Simulation summary

When B2 ScCu in #221 is calculated with DFT-LDA, the density of states within about 0.2 eV of the Fermi level is 0.675 states/eV per atom, the mean Fermi velocity is 4.778 10⁵ m/s, the Drude plasma energy (mean over directions) is 5.258 eV and the resistivity times mean free path, ρλ (mean over directions) is 9.402 10⁻¹⁶ Ω m².
We ran r2SCAN meta-GGA on CaRh2P2 in #139 and found that its density of states within about 0.2 eV of the Fermi level is 0.551 states/eV per atom, its Drude plasma energy (mean over directions) is 2.966 eV, its Drude plasma energy (in the basal plane) is 2.385 eV, its Drude plasma energy (along c) is 3.876 eV, its resistivity times mean free path, ρλ (mean over directions) is 21.37 10⁻¹⁶ Ω m² and its resistivity times mean free path, ρλ (in the basal plane) is 30.75 10⁻¹⁶ Ω m².
We ran DFT (PBE) on CaPd2As2 in #139 and found that its density of states within about 0.2 eV of the Fermi level is 0.380 states/eV per atom.
When ZrHfCN in #123 is calculated with PBE+SOC, the density of states within about 0.2 eV of the Fermi level is 0.233 states/eV per atom and the mean Fermi velocity is 8.496 10⁵ m/s.
When RuO2 in #136 (ε_biax = +2% in the (001) plane) is calculated with r2SCAN meta-GGA, the density of states within about 0.2 eV of the Fermi level is 0.551 states/eV per atom, the energy relative to the unstrained cell is 11.16 meV/atom and the mean in-plane stress, positive in tension is 8.141 GPa.
We ran DFT-LDA on L12 ScAl3 (2.5 GPa) and found that its density of states within about 0.2 eV of the Fermi level is 0.286 states/eV per atom and its mean Fermi velocity is 8.002 10⁵ m/s.
When MoTaC2 in #160 is calculated with r2SCAN meta-GGA, the density of states within about 0.2 eV of the Fermi level is 0.603 states/eV per atom, the mean Fermi velocity is 3.862 10⁵ m/s, the Drude plasma energy (mean over directions) is 4.688 eV, the Drude plasma energy (in the basal plane) is 4.528 eV, the Drude plasma energy (along c) is 4.992 eV and the resistivity times mean free path, ρλ (mean over directions) is 10.03 10⁻¹⁶ Ω m².
When RuRh in #164 is calculated with r2SCAN meta-GGA, the density of states within about 0.2 eV of the Fermi level is 0.966 states/eV per atom and the mean Fermi velocity is 4.804 10⁵ m/s.
When KTiS2 in #164 is calculated with r2SCAN meta-GGA, the density of states within about 0.2 eV of the Fermi level is 0.730 states/eV per atom, the mean Fermi velocity is 2.619 10⁵ m/s, the shear modulus (Hill average) is 37.11 GPa, the Young's modulus (Hill average) is 92.61 GPa, the elastic constant C11 is 107.4 GPa and the elastic constant C12 is 34.94 GPa.
We ran DFT (PBEsol) on YGa2 in #191 and found that its density of states within about 0.2 eV of the Fermi level is 0.411 states/eV per atom, its mean Fermi velocity is 6.397 10⁵ m/s, its Drude plasma energy (mean over directions) is 4.879 eV, its Drude plasma energy (in the basal plane) is 5.159 eV, its Drude plasma energy (along c) is 4.265 eV and its resistivity times mean free path, ρλ (mean over directions) is 14.40 10⁻¹⁶ Ω m².
We ran DFT-LDA on SrCd2Si2 in #139 (keeping the SrCd2Ge2 lattice) and found that its density of states within about 0.2 eV of the Fermi level is 0.419 states/eV per atom.
We ran DFT (PBEsol) on YZn in #221 (keeping the YCd lattice) and found that its density of states within about 0.2 eV of the Fermi level is 1.137 states/eV per atom and its mean Fermi velocity is 3.176 10⁵ m/s.
We ran r2SCAN meta-GGA on D03 LaMg3 and found that its density of states within about 0.2 eV of the Fermi level is 0.457 states/eV per atom and its mean Fermi velocity is 6.073 10⁵ m/s.
When CdI2-type PdTe2 is calculated with DFT (PBE), the density of states within about 0.2 eV of the Fermi level is 0.491 states/eV per atom and the mean Fermi velocity is 6.356 10⁵ m/s.
We ran r2SCAN meta-GGA on α′-Ag3In (remark: doubtful) and found that its density of states within about 0.2 eV of the Fermi level is 0.290 states/eV per atom.
We ran optB88-vdW on face-centered cubic Zr and found that its density of states within about 0.2 eV of the Fermi level is 1.487 states/eV per atom, its mean Fermi velocity is 4.936 10⁵ m/s, its shear modulus (Hill average) is 31.59 GPa, its Young's modulus (Hill average) is 85.16 GPa, its elastic constant C11 is 117.2 GPa and its elastic constant C12 is 81.29 GPa. When Zr (P63/mmc) is measured, the Young's modulus is 96.5 GPa (tempered at 650 F). When Zr (hcp, P63/mmc) is measured, the shear modulus is 35 GPa.
When NbPt in #194 is calculated with DFT (PBEsol), the density of states within about 0.2 eV of the Fermi level is 1.008 states/eV per atom, the mean Fermi velocity is 3.453 10⁵ m/s, the Drude plasma energy (mean over directions) is 4.719 eV, the Drude plasma energy (in the basal plane) is 4.735 eV, the Drude plasma energy (along c) is 4.687 eV and the resistivity times mean free path, ρλ (mean over directions) is 8.530 10⁻¹⁶ Ω m².
We ran LDA (VWN) on rock-salt HfN and found that its density of states within about 0.2 eV of the Fermi level is 0.301 states/eV per atom, its mean Fermi velocity is 11.03 10⁵ m/s, its Drude plasma energy (mean over directions) is 9.298 eV and its resistivity times mean free path, ρλ (mean over directions) is 6.495 10⁻¹⁶ Ω m². In the lab, HfN (Fm-3m) shows a plasma energy of 8.09 eV (film, 295 K, Drude-Lorentz fit to published optical spectra).
We ran WC on NiCoSi2 in #123 and found that its density of states within about 0.2 eV of the Fermi level is 0.523 states/eV per atom and its mean Fermi velocity is 3.999 10⁵ m/s.
We ran TPSS on MgAgSn in #216 and found that its density of states within about 0.2 eV of the Fermi level is 0.352 states/eV per atom, its mean Fermi velocity is 10.02 10⁵ m/s, its shear modulus (Hill average) is 21.46 GPa, its Young's modulus (Hill average) is 57.56 GPa, its elastic constant C11 is 81.65 GPa and its elastic constant C12 is 49.51 GPa.
We ran DFT (PBEsol) on face-centered cubic Pd (ε_biax = +2.25% in the (001) plane, all other strains zero) and found that its density of states within about 0.2 eV of the Fermi level is 2.228 states/eV per atom, its mean Fermi velocity is 2.849 10⁵ m/s, its Drude plasma energy (mean over directions) is 7.155 eV, its Drude plasma energy (in the basal plane) is 7.147 eV, its Drude plasma energy (along c) is 7.172 eV and its resistivity times mean free path, ρλ (mean over directions) is 4.158 10⁻¹⁶ Ω m². When unstrained Pd (Fm-3m) is measured, the plasma energy is 5.46 eV (Drude fit by eye to infrared optical constants), the plasma energy is 6.5 eV (crystalline, Drude fit) and the plasma energy is 5.5 eV.
When PtGeO2 in #166 is calculated with DFT (PBEsol), the density of states within about 0.2 eV of the Fermi level is 0.428 states/eV per atom, the mean Fermi velocity is 4.318 10⁵ m/s, the shear modulus (Hill average) is 45.20 GPa, the Young's modulus (Hill average) is 124.2 GPa, the elastic constant C11 is 188.5 GPa and the elastic constant C12 is 111.1 GPa.
We ran DFT-LDA on kotulskite (PdTe) (ε_biax = -0.75% in the (0001) plane) and found that its density of states within about 0.2 eV of the Fermi level is 0.483 states/eV per atom, its mean Fermi velocity is 5.930 10⁵ m/s, its energy relative to the unstrained cell is 1.528 meV/atom and its mean in-plane stress, positive in tension is -1.441 GPa.
We ran DFT (PBEsol) on D022 VNi3 in #139 and found that its density of states within about 0.2 eV of the Fermi level is 0.659 states/eV per atom, its mean Fermi velocity is 2.750 10⁵ m/s, its shear modulus (Hill average) is 113.1 GPa, its Young's modulus (Hill average) is 293.5 GPa, its elastic constant C11 is 330.2 GPa and its elastic constant C12 is 209.7 GPa.